First-principles data

Rb2CaBr2I2 (space group I4/mmm); HSE; highest zone-centre vibration of the computed cell: 213.4 cm⁻¹
HfRuIrAl (space group F-43m), -1% uniaxial strain along [111]; vdW-DF2 (remark: without LO-TO splitting); top optical phonon: 253 cm-1
ordered Ta$_{0.75}$Nb$_{0.25}$Ga (space group No. 8); GGA-PBEsol; bulk modulus: 182 GPa
tetradymite-type Bi$_{2}$Se$_{2}$Te, P = 1.5 GPa; r²SCANh; computed smallest direct gap: 1.262 eV; vs measured: Bi2Se2Te (alloy, R-3m) at ambient pressure: band gap = 0.25 eV (ARPES at 10-80 K)